Simulation summary

ordered PdPtGe0.5Si1.5 (Pm, no. 6) by DFT (PBE) => V/N 15.7 Å³ per atom
ordered In0.25Ga0.25Al0.5N (Cm, no. 8), uniaxial strain ε = -2.4% along [010] by SevenNet-l3i5 (machine-learned potential) => V/N 12.0 Å³ per atom
L21 CuNi2Sn by DFT (PBEsol) => V/N 12.8 Å³ per atom; vs experimental value: volume 13.05 Å³/atom (diffraction)
In2O3 (P-4m2) by AM05+U => V/N 14.2 Å³ per atom; vs experimental value: In2O3 (R-3c): volume 12.61 Å³/atom (diffraction)
RuCoSi4 (P4/mmm, no. 123), P = 12 GPa by PET-OMat-S (machine-learned potential) => V/N 13.2 Å³ per atom
Li2LaNdO4 (I-4m2, no. 119) by MACE-MPA-0 (machine-learned potential) => V/N 15.5 Å³ per atom
ordered MgSn0.5Ge0.5O3 (R3, no. 146) by DFT (PBE) => V/N 11.1 Å³ per atom
ordered PbHf0.5Ti0.5O3 (P4mm, no. 99) by PBE+U => V/N 13.9 Å³ per atom
PdCuSn8 (C222, no. 21) by DFT (PBE) => V/N 24.8 Å³ per atom
ordered InP0.2As0.8 (I-4m2, no. 119), (001) in-plane biaxial strain of +4.5% by optB86b-vdW => V/N 29.3 Å³ per atom
ordered CdSe0.5Te0.5 (R3m, no. 160) by BLYP => V/N 35.1 Å³ per atom
AgCuTcCl6 (R3) by optB88-vdW => V/N 22.0 Å³ per atom
rutile niobium dioxide by SevenNet-0 (machine-learned potential) => V/N 12.2 Å³ per atom; vs experimental value: NbO2 (I41/a): volume 11.68 Å³/atom (diffraction)
TaAlN (P4/nmm, no. 129) by DFT (PBE) => V/N 13.3 Å³ per atom
Pb5SnS3Se3 (Cm, no. 8) by DFT (PBE) => V/N 28.3 Å³ per atom
Sn (Fm-3m) by r2SCAN meta-GGA => V/N 27.2 Å³ per atom; vs experimental value: Sn (I41/amd): volume 27.05 Å³/atom (diffraction)
SrSnHf2O6 (P4/mmm, no. 123), P = 4 GPa by DFT (PBEsol) => V/N 13.6 Å³ per atom
BaSrHf2O6 (Imm2), at 20 GPa by MACE-MPA-0 (machine-learned potential) => V/N 13.0 Å³ per atom
scheelite-type sodium pertechnetate by SevenNet-0 (machine-learned potential) => V/N 14.8 Å³ per atom
TiWC (P3m1), +2% biaxial strain in the (10-10) plane by SevenNet-0 (machine-learned potential) => V/N 13.3 Å³ per atom
NiWMo2 (Cmm2), -1.6% uniaxial strain along [100] by DFT (PBEsol) => V/N 14.2 Å³ per atom
ordered Hf0.5Ti0.5Se2 (Cmmm, no. 65), uniaxial strain ε = +4.5% along [100] by DFT (PBEsol) => V/N 24.3 Å³ per atom
BeS2 (Cccm, no. 66) by r2SCAN meta-GGA => V/N 20.9 Å³ per atom
HfTiW2N4O4 (Cm) by PET-OMat-S (machine-learned potential) => V/N 13.6 Å³ per atom